{"compound": "monoclinic Co2Cu", "space_group": "P2/m, #10", "system": "Pd_Cu center, 25% Pd substitution", "method": "PBE", "D(E) averaged from about 0.4 eV below to about 0.4 eV above EF [states/eV per atom]": 1.127, "spin polarisation in the vicinity of the Fermi level [%]": -69.75, "total spin moment per cell [μB]": 13.59, "maximum atom-resolved spin moment [μB]": 1.688}
{"compound": "CuAu-ordered GaP0.5As0.5", "space_group": "P-4m2, #115", "method": "LDA", "average volume per atom [Å^3/atom]": 20.9}
{"compound": "CdCl2", "space_group": "R-3m", "system": "sheet, 2 layers", "method": "LDA (VWN)", "calculated bandgap energy [eV]": 3.52, "experiment": "bulk CdCl2 (R-3m): band gap 6.4 eV (single crystal, near-normal-incidence reflectance)"}
{"compound": "Fe3Co2", "system": "film, in (0001) orientation,, slab thickness ca. 8 Å, Miller indices {111} in the underlying cubic lattice, Pd substitution at the outermost Co positions", "method": "PBE", "D(E) averaged from about 0.2 eV below to about 0.2 eV above EF [states/eV per atom]": 0.979, "spin polarisation in the vicinity of the Fermi level [%]": -71.40, "maximum atom-resolved spin moment [μB]": 2.884}
{"compound": "cubic Li2CdCl4", "space_group": "Fd-3m, #227", "method": "SevenNet-l3i5 (machine-learned potential)", "G_VRH [GPa]": 10.77, "Hill-averaged Young's modulus [GPa]": 28.80, "C11 [GPa]": 36.66, "C12 [GPa]": 25.88, "C44 [GPa]": 17.07, "highest Gamma-point phonon wavenumber of the calculated cell [cm-1]": 299.1}
{"compound": "ScGaAlInO6", "space_group": "R3", "system": "neutral Al-on-In antisite, 40-atom cell, from the pure elements", "method": "LDA", "formation energy [eV]": -3.39}
{"compound": "monoclinic MnCoGe2", "space_group": "C2/m, #12", "method": "PBEsol", "net magnetic moment μ [μ_B/atom]": 0.18}
{"compound": "monoclinic ordered Sn0.25Si0.25Ge0.5", "space_group": "Cm, #8", "method": "PBEsol", "mean nearest-neighbour (NN) distance of silicon for a coordination number of 4 [angstrom]": 2.409, "mean nearest-neighbour (NN) distance of tin for a coordination number of 4 [angstrom]": 2.634}
{"compound": "cubic caesium iodide", "system": "(110) surface plane, film 9.9 angstroms in thickness", "method": "revPBE+D3", "calculated smallest valence-to-conduction band gap at the same k-point [eV]": 3.380, "experiment": "CsI (B2 (CsCl type), Pm-3m): band gap 6.4 eV (at zero pressure)"}
{"compound": "trigonal TaW2", "space_group": "P-3m1, #164", "system": "(10-10) surface plane, film 3.9 angstroms in thickness", "method": "PBEsol", "D(E) averaged from about 0.2 eV below to about 0.2 eV above EF [states/eV per atom]": 1.212}
{"compound": "monoclinic GaSe (gallium monoselenide)", "space_group": "C2/m, #12", "system": "nanosheet, 2 layers thick", "method": "r2SCAN", "calculated bandgap energy [eV]": 1.72, "experiment": "GaSe (trilayer, P-6m2): band gap 2.3 eV (few layers, film, 3 layers, scanning tunnelling spectroscopy)"}
{"compound": "monoclinic Mg2ZnCd3O6", "space_group": "Cm, #8", "method": "SevenNet-l3i5 (machine-learned potential)", "average volume per atom [Å^3/atom]": 14.5}
{"compound": "4H-ZnS", "space_group": "P63mc", "system": "(11-20) surface, 5.7 Å film", "method": "PBEsol", "surface energy [J m-2]": 0.54}
{"compound": "3R-tantalum carbosulfide", "system": "I_S center, 1 of 14 replaced", "method": "PBE+D3(BJ)", "energy of substitution [eV]": 1.02}
{"compound": "orthorhombic Fe2Ni", "space_group": "Cmme, #67", "system": "(110) surface plane, film 5.8 angstroms in thickness", "method": "PBEsol", "average distance from each atom to its closest neighbor [angstrom]": 2.352, "closest atom–atom distance [angstrom]": 2.305}
{"compound": "monoclinic MgPb4SnSe4S2", "space_group": "P2/m, #10", "method": "PBE", "average volume per atom [Å^3/atom]": 27.2}
{"compound": "Bi2InSbTe6", "system": "V_Bi⁰ center (site 1 of 2) in a sheet, 20-atom supercell, elemental reference states", "method": "PBE", "formation energy [eV]": 1.87}
{"compound": "monoclinic ordered In0.6Ga0.4P0.6As0.4", "space_group": "Cm, #8", "system": "As_In⁰ center (next to 1 As and 3 P), simulation box of 30 atoms", "method": "PBE", "calculated widest DOS gap near the Fermi level EF [eV]": 0.485, "calculated energy separation between the highest filled and lowest empty states [eV]": 0.485}
{"compound": "tetragonal Al3Sn", "space_group": "I4/mmm, #139", "method": "PBE", "D(E) averaged from about 0.4 eV below to about 0.4 eV above EF [states/eV per atom]": 0.465}
{"compound": "B2 MgAg", "space_group": "Pm-3m, #221", "system": "(110) surface plane, film 13.9 angstroms in thickness", "method": "PET-MAD-S 1.6 (machine-learned potential)", "surface energy [J m-2]": 0.98}
{"compound": "trigonal ordered W0.5Mo0.5C", "space_group": "P-3m1, #164", "system": "In_Mo center, 11.1% In substitution", "method": "r2SCAN", "D(E) averaged from about 0.4 eV below to about 0.4 eV above EF [states/eV per atom]": 0.314}
{"compound": "trigonal AlWRu", "space_group": "P3m1, #156", "method": "PBE", "D(E) averaged from about 0.4 eV below to about 0.4 eV above EF [states/eV per atom]": 0.705}
{"compound": "trigonal ordered Cd0.5Hg0.25Zn0.25S", "space_group": "P3m1, #156", "method": "HSE06", "calculated widest DOS gap near the Fermi level EF [eV]": 1.717, "calculated energy separation between the highest filled and lowest empty states [eV]": 1.717}
{"compound": "hexagonal HfNi3", "space_group": "P63/mmc, #194", "system": "Zr_Hf center, 1 of 6 replaced", "method": "PBEsol", "remark": "doubtful: it includes the strain energy of another functional's geometry", "energy of substitution [eV]": 0.22}